Calculations on KNbO2F2 [Ama2] with DFT-r2SCAN (remark: without LO-TO splitting) yield a highest-frequency Γ mode without LO–TO splitting of 868 cm⁻¹.

With r2SCANh, we obtain for Cu2SiSe3 [Cc, no. 9] (remark: without LO-TO splitting) a highest-frequency Γ mode without LO–TO splitting of 445 cm⁻¹.

Calculations on scheelite-type barium tungsten oxide with r2SCANh (remark: without LO-TO splitting) yield a highest-frequency Γ mode without LO–TO splitting of 955 cm⁻¹. Experiment gives it a highest zone-centre phonon of 926 cm⁻¹ (scheelite, single crystal, 300 K, Raman scattering).

With r2SCAN0, we obtain for Ba2Si5O12 [P213] (remark: without LO-TO splitting) a highest-frequency Γ mode without LO–TO splitting of 1166 cm⁻¹.

With r2SCANh, we obtain for LaAsS3 [Pna21, no. 33] (remark: without LO-TO splitting) a highest-frequency Γ mode without LO–TO splitting of 375 cm⁻¹.

Calculations on hafnium titanate (HfTiO4) [I41/a, no. 88] with DFT-r2SCAN (remark: without LO-TO splitting) yield a highest-frequency Γ mode without LO–TO splitting of 788 cm⁻¹.

Calculations on Cu3Co2AlO6 [P-3m1, no. 164] with r2SCAN+U (remark: without LO-TO splitting) yield a highest-frequency Γ mode without LO–TO splitting of 809 cm⁻¹.

With DFT-r2SCAN, we obtain for Ra4Ba2Hf5TiO18 [Amm2, no. 38] (remark: without LO-TO splitting) a highest-frequency Γ mode without LO–TO splitting of 721 cm⁻¹.

Calculations on scandium orthoniobate (ScNbO4) [P21212, no. 18] with DFT-r2SCAN (remark: without LO-TO splitting) yield a highest-frequency Γ mode without LO–TO splitting of 816 cm⁻¹.

With r2SCANh, we obtain for Zn2TeS [I-42d, no. 122] (remark: without LO-TO splitting) a highest-frequency Γ mode without LO–TO splitting of 299 cm⁻¹.

Calculations on LiBiS2 [Fd-3m, no. 227] with HSEsol (remark: without LO-TO splitting) yield a highest-frequency Γ mode without LO–TO splitting of 269 cm⁻¹.

With DFT-r2SCAN, we obtain for Rb7BaHfNb7O24 [R3m] (remark: without LO-TO splitting) a highest-frequency Γ mode without LO–TO splitting of 864 cm⁻¹.

With DFT-r2SCAN, we obtain for SrBeSiO(BO3)2 [R3, no. 146] (remark: without LO-TO splitting) a highest-frequency Γ mode without LO–TO splitting of 1360 cm⁻¹.

Calculations on SrCu2O3 [Cmmm, no. 65] with r2SCAN+U (remark: without LO-TO splitting) yield a highest-frequency Γ mode without LO–TO splitting of 600 cm⁻¹.

Calculations on CaV2O6 [C2/m] with r2SCAN+U (remark: without LO-TO splitting) yield a highest-frequency Γ mode without LO–TO splitting of 934 cm⁻¹. In the lab, it shows a highest zone-centre phonon of 958 cm⁻¹ (powder, Raman spectroscopy).

Calculations on Ca2ScNbO6 [R3, no. 146] with DFT-r2SCAN (remark: without LO-TO splitting) yield a highest-frequency Γ mode without LO–TO splitting of 800 cm⁻¹.

With r2SCAN+U, we obtain for Ra2BaNiO4 [P4/nmm] (remark: without LO-TO splitting) a highest-frequency Γ mode without LO–TO splitting of 518 cm⁻¹.

Calculations on lithium metavanadate (LiVO3) [P21, no. 4] with DFT-r2SCAN (remark: without LO-TO splitting) yield a highest-frequency Γ mode without LO–TO splitting of 1002 cm⁻¹.

Calculations on Ba3GeO [P63/m, no. 176] with HSEsol (remark: without LO-TO splitting) yield a highest-frequency Γ mode without LO–TO splitting of 376 cm⁻¹.

Calculations on Li2VHO2 [P-3m1] with DFT-r2SCAN (remark: without LO-TO splitting) yield a highest-frequency Γ mode without LO–TO splitting of 1008 cm⁻¹.

Calculations on NbVO5 [Pnma] with r2SCAN+U (remark: without LO-TO splitting) yield a highest-frequency Γ mode without LO–TO splitting of 1005 cm⁻¹.

With r2SCAN+U, we obtain for Na3CaFe2(PO4)3 [C2/c] (remark: without LO-TO splitting) a highest-frequency Γ mode without LO–TO splitting of 1144 cm⁻¹.

Calculations on BeThO3 [Pm-3m] with r2SCANh (remark: without LO-TO splitting) yield a highest-frequency Γ mode without LO–TO splitting of 607 cm⁻¹.

Calculations on HgZnSi2As3P [P1, no. 1] with r2SCANh (remark: without LO-TO splitting) yield a highest-frequency Γ mode without LO–TO splitting of 464 cm⁻¹.